DFT results

[DFT (PBEsol)] Hf₂ZrVN₄ (space group Cmmm): density of states within about 0.2 eV of the Fermi energy = 0.388 states/eV per atom, electron spin polarization in an energy window around EF = 6.30 %, maximum spin magnetic moment on a single atom = 0.885 μ_B
[PET-MAD-S 1.6 (machine-learned potential)] rhombohedral KNbO₃ (space group R3m), +1% [0001] uniaxial strain: energy difference ΔE with respect to the unstrained lattice = 0.787 meV atom⁻¹, uniaxial stress σ (positive in tension) = 1.874 GPa
[PET-MAD-S 1.6 (machine-learned potential)] low-temperature Ni₃Sn₂, +2% biaxial strain parallel to (001): energy difference ΔE with respect to the unstrained lattice = 8.428 meV atom⁻¹, direction-averaged in-plane stress σip (positive for tension) = 4.348 GPa
[DFT-LDA] Sr2CuCl4I2 (space group I4/mmm), at 3 GPa: cell volume per atom = 27.4 Å3/atom
[rSCAN] WO₃ (space group P4/nmm) (remark: doubtful: it includes the strain energy of another functional's geometry): relative energy E_rel (reference: P4̄21m structure) = 6.24 meV atom⁻¹
[vdW-DF-cx] ordered Mg₀.₇₅Zn₀.₂₅O (space group P4/mmm), -3.6% axial strain along [001] at fixed cross-section: energy difference ΔE with respect to the unstrained lattice = 12.83 meV atom⁻¹, uniaxial stress σ (positive in tension) = -12.83 GPa
[DFT (PBEsol)] FeMoSi₂ (space group P2₁), +1% biaxial strain parallel to (001): calculated Eg = 0.00 eV
[DFT (PBEsol)] NbP (space group P6̄m2), keeping the WP lattice: mean nearest-neighbour (NN) spacing = 2.448 Å, ⟨d⟩ from the Nb site to its 6 NNs = 2.448 Å
[GW (G0W0 from PBE)] ordered Sn₀.₅Si₀.₅O₂ (space group Pnc2): calculated minimum direct energy gap = 4.406 eV
[optB88-vdW] MoReS4, sheet, -1.6% biaxial strain in its plane: workfunction = 4.78 eV
[SevenNet-0 (machine-learned potential)] AgBaF3 (space group Pm-3m): formation energy = -2.41 eV per atom
[LDA+U] Pb2HfTiO6 (space group P4mm) (remark: doubtful): electron band mass = 0.81 m0
[rVV10] KHgCl3 (space group Pm-3m) (remark: doubtful: it includes the strain energy of another functional's geometry): formation energy = -1.24 eV per atom [observed: KHgCl3 (phase not stated): formation enthalpy -671.1 kJ/mol, or -1.391 eV/atom]
[DFT (PBEsol)] LaIn3 (space group Pm-3m): cell volume per atom = 26.0 Å3/atom
[PBEsol+D3] ilmenite-type CdSnO₃, -1.5% biaxial strain parallel to (0001) (remark: doubtful): hole eff. mass (directional harmonic avg.) = 2.184 m0
[PBEsol+SOC] Hf₆C₅ (space group C2/m): density of states within about 0.4 eV of the Fermi energy = 0.232 states/eV per atom
[DFT (PBE)] MgCd2ZnTe4 (space group I-4), +0.5% biaxial strain in the (001) plane: lattice strain Δd/d0 of the (001) planes = -0.613 %
[DFT (PBEsol)] MgCuAl₄O₈ (space group F4̄3m), -1% [001] uniaxial strain: maximum spin magnetic moment on a single atom = 0.609 μ_B, energy difference ΔE with respect to the unstrained lattice = 0.292 meV atom⁻¹, uniaxial stress σ (positive in tension) = -0.974 GPa
[DFT-LDA] Mo3Ir (space group Pm-3n), -0.75% biaxial strain in the (110) plane: density of states within about 0.2 eV of the Fermi energy = 1.204 states/eV per atom
[DFT (PBE)] PtBi₄ (space group P4/nbm): cell volume per atom = 28.8 Å3/atom
[DFT (PBE)] InSrN (space group P4₂/mmc): elastic constant C33 = 71.31 GPa, elastic constant C44 = 24.18 GPa, Hill-averaged Poisson ratio = 0.248, longitudinal wave speed cL in a polycrystal = 4.163 km/s, S-wave velocity of the polycrystalline material = 2.410 km/s, elastic Debye temperature θD = 281.2 K
[DFT (PBE)] TaNb2 (space group Fmmm), -0.8% biaxial strain in the (001) plane: lattice constant a = 3.284 Å, b-axis lattice constant = 4.660 Å, lattice constant c = 14.20 Å, mass density = 11.21 g/cm^3, mean nearest-neighbour (NN) spacing = 2.851 Å, distance from niobium to the closest atom in its first coordination shell = 2.851 Å
[DFT (PBE)] Sm₂Cr₃Ge₅ (space group C2/c): lattice constant a = 13.95 Å, b-axis lattice constant = 9.990 Å, lattice constant c = 5.775 Å, conventional-cell β = 114.4 deg
[PBE+D3(BJ)] ZB GaAs, -4.5% axial strain along [111] at fixed cross-section: calculated minimum direct energy gap = 0.478 eV [observed: unstrained GaAs (F-43m): band gap 1.43 eV (bulk)]
[CHGNet 0.3.0 (machine-learned potential)] TaVO₅ (space group Cmmm), P = 3 GPa: cell volume per atom = 17.3 Å3/atom [observed: TaVO5 (Pnma) at ambient pressure: volume 16.19 Å³/atom (diffraction)]
[DFT (PBE)] InAlO3 (space group P63/mmc), at 3 GPa: dilatation ΔV/V = -1.575 %
[DFT (PBE)] wurtzite MnO (space group P6₃mc), spin-restricted (remark: doubtful: it includes the strain energy of another functional's geometry): total energy relative to the ferromagnetically initialized calculation = 459.6 meV per Mn atom
[DFT (r2SCAN)] alpha-Sr₂CrO₄: density of states within about 0.2 eV of the Fermi energy = 0.373 states/eV per atom, electron spin polarization in an energy window around EF = 100 %, maximum spin magnetic moment on a single atom = 1.643 μ_B
[DFT (PBEsol)] MgCrO₄ (space group Cmcm), -1% [001] uniaxial strain: longest Mg–X distance (X = first-shell neighbor) = 2.091 Å, mean transverse strain ε_trans = 0.181 %
[MACE-MPA-0+D3(BJ) (machine-learned potential)] GdGaAl2O6 (space group R3): arithmetic mean of the Voigt and Reuss shear moduli = 84.24 GPa, E_Hill = 219.4 GPa, elastic constant C11 = 341.3 GPa, elastic constant C12 = 163.1 GPa, elastic constant C13 = 100.9 GPa, elastic constant C33 = 274.5 GPa
[DFT (r2SCAN)] ordered BaTi₀.₅Zr₀.₅O₃ (space group P4/mmm): cell volume per atom = 13.8 Å3/atom
[DFT (PBE)] ordered Cd₀.₂₅Hg₀.₂₅Zn₀.₅S (space group Cm), -2% biaxial strain parallel to (100): hole eff. mass (directional harmonic avg.) = 0.301 m0